DFT results

compound; space group; system; functional; remark; result; measured
Ni1 Pd3 Si8; Pmmm; -; PBE; -; ΔE_f -0.22 eV atom⁻¹; -
C3 N1 Ti4; Pm-3m; -; r2SCAN; -; bulk modulus B 276 GPa; -
Cd1 S4 Sc2; I-4; -; PBE; -; bulk modulus B 23 GPa; -
Cs1 Mo2 O8 Sc1; P-3m1; uniaxial strain ε = -1% along [1-100]; HSEsol; -; theoretical band gap E_g 5.08 eV; -
Cu2 O3 Sr1; Cmmm; at p = 1.5 GPa; PBEsol; -; lowest q = 0 optical phonon frequency ν_opt (minus sign if imaginary) 111.3 1/cm; -
rutile FeF2; P42/mnm; -; HSE03; -; net magnetic moment μ 0.00 μB/atom; "FeF2 (amorphous): saturation moment per atom 1.3 μB (film, approximate; saturated at high field, below 21 K, magnetization)"
Ag3 Cd1; P63/mmc; uniaxial strain ε = +1.5% along [0001]; PBE; -; "mean density of states in a window of roughly ±0.2 eV centred on E_F 0.232 states/eV per atom; total energy per atom referenced to zero strain 2.045 meV/atom; uniaxial tensile stress (negative in compression) 2.322 GPa"; -
Al1 As1 In1 P1; R3m; (0001) in-plane biaxial strain of +3%, no out-of-plane cell relaxation; HSE06@PBE; -; theoretical band gap E_g 1.27 eV; -
Ag2 As1 F1 O3; C2/c; -; r2SCAN; doubtful: it includes the strain energy of another functional's geometry; ΔE_f -1.03 eV atom⁻¹; -
Cd3S2Se; P3m1; -3% biaxial strain in the (0001) plane, other dimensions held; GW (G₀W₀@PBE); -; theoretical min. direct gap 1.336 eV; -
rock-salt LiBr; Fm-3m; +5.4% shear strain between [001] and [110]; PBEsol; -; static ε_r 12.5; unstrained LiBr (Fm-3m): static permittivity 13.25 (tabulated)
Cd1 Ge1 O6 Si1 Zn1; R3; uniaxial strain ε = +2% along [0001]; PET-OMat-S (machine-learned potential); -; average volume per atom 10.9 A^3/atom; -
Al1 As2 B1; P3m1; -; HSE06; doubtful: the step to a band edge, which was taken from another method's bands, may not hold here; theoretical min. direct gap 1.057 eV; -
ilmenite CdTiO3; -; -; LDA; -; theoretical min. direct gap 2.857 eV; CdTiO3 (R-3): band gap 4.03 eV (film, 174.85 nm, UV-Vis transmission)
Au1 P1 S4; I-4; -; PET-OMAD-S (machine-learned potential); "doubtful: it relaxed to a cell whose proportions differ from the given one's by over 8%; without LO-TO splitting"; highest-frequency Γ mode without LO–TO splitting 507 1/cm; -
Hf1 O8 Zr3; C222; +1.5% (100) biaxial strain; LDA; -; "lowest q = 0 optical phonon frequency ν_opt (minus sign if imaginary) 107.8 1/cm; average high-frequency dielectric constant 4.394; zero-frequency electronic refractive index (directional average) 2.096"; -
KLaTi2O6; Pmm2; -; PBEsol; -; "lattice parameter along the a axis 3.887 angstrom; lattice constant b 7.804 angstrom; c lattice constant 3.887 angstrom; mass density 5.207 g/cm3; average distance from each atom to its closest neighbor 2.087 angstrom"; -
10H-ZnS; P63mc; +1.6% biaxial strain in the (0001) plane; PBEsol; -; directionally averaged hole effective mass (harmonic mean) 0.360 m_e; unstrained ZnS (phase not stated): hole mass 0.57 m_e (weighted average)
Co2 Cu1 Ru1; P-6m2; -; PBE; -; net magnetic moment μ 0.65 μB/atom; -
Mn1 Se1; P63/mmc; -; r2SCAN; "not the ground state; doubtful: it relaxed to a cell whose proportions differ from the given one's by over 8%"; lowest q = 0 optical phonon frequency ν_opt (minus sign if imaginary) 95.35 1/cm; -
Ga6 S1 Se5; Cm; -; r2SCAN+D3(BJ); -; directionally averaged hole effective mass (harmonic mean) 0.338 m_e; -
InGaS3; R32; -; MACE-MPA-0 (machine-learned potential); -; lowest q = 0 optical phonon frequency ν_opt (minus sign if imaginary) 57.51 1/cm; -
simple cubic Bi; -; -; RPBE; doubtful; average band velocity magnitude at E_F 15.89 10⁵ m/s; -
Mg1 Mo2 Nb1; P2/m; -; PBEsol; -; lowest q = 0 optical phonon frequency ν_opt (minus sign if imaginary) 113.6 1/cm; -